Q: What does PBEsol give for orthorhombic HgP2 (Pna21) (+0.75% uniaxial strain parallel to [001])?
A: The static k value is 16.0.

Task: estimate the PBEsol result for triclinic Sn3As2SeS5 (P1) (+1% equibiaxial strain in (010)).
Answer: longest As–neighbour distance in the first coordination sphere 2.459 Å and out-of-plane strain normal to (010) -1.389 %

Q: What does HSE06 give for AgBiOSe (P4/nmm)?
A: The average volume per atom is 19.0 Å^3/atom.

Task: estimate the r2SCAN0 result for AgTlSe2O8 (C2/m).
Answer: calculated band gap Eg 2.57 eV

Q: What does MACE-MPA-0 (machine-learned potential) give for monoclinic Cu2HgSnTeSe3 (Cm)?
A: The bulk modulus B is 46 GPa.

Q: What does OFR2 give for double perovskite Ba2HoSbO6 (remark: not the ground state)?
A: The total magnetic moment per atom is 0.40 μ_B/atom.

Q: What does optB86b-vdW give for monoclinic Mg2BeS3 (Cc) (+3% [010]/[001] shear strain)?
A: The calculated smallest direct gap is 3.600 eV.

Task: estimate the OFR2 result for cubic Mo3Ru (Pm-3n).
Answer: DOS within ~0.2 eV of EF 1.136 states/eV per atom

Q: What does PBEsol give for trigonal AlB7P8 (P3m1)?
A: The average volume per atom is 12.6 Å^3/atom.

Q: What does SOGGA give for 1T-TaSe2?
A: The calculated band gap Eg is 0.00 eV.
Experiment gives TaSe2 (P63/mmc) a band gap of 0 eV (a metal, no gap).

Q: What does r2SCAN give for orthorhombic InGaAl2P4 (Amm2)?
A: The cell length a is 3.945 Å, the b lattice parameter is 7.904 Å, the c lattice constant is 11.14 Å, the crystallographic density Dx is 3.466 g/cm3 and the avg. NN distance rNN is 2.387 Å.

Q: What does HSE06 give for tetragonal SnTi2CGe2 (I-4m2) (remark: doubtful: it relaxed to a cell whose proportions differ from the given one's by over 8%)?
A: The ΔHf is 0.08 eV atom⁻¹.

Task: estimate the r2SCAN+SOC result for tetragonal Zr2VC3 (P4/mmm) (lattice fixed to that of Ta2VC3).
Answer: DOS within ~0.4 eV of EF 0.324 states/eV per atom

Task: estimate the mBEEF result for cubic SrPdF6 (Fm-3m) (remark: doubtful).
Answer: directionally averaged hole effective mass (harmonic mean) 5.707 mₑ

Q: What does PBEsol give for tetragonal YGe2NbO8 (I-4) (remark: without LO-TO splitting)?
A: The maximum zone-center phonon frequency (no LO-TO splitting) is 763 1/cm.

Task: estimate the PBE0 result for triclinic Zn3V2O8 (P-1).
Answer: average volume per atom 12.6 Å^3/atom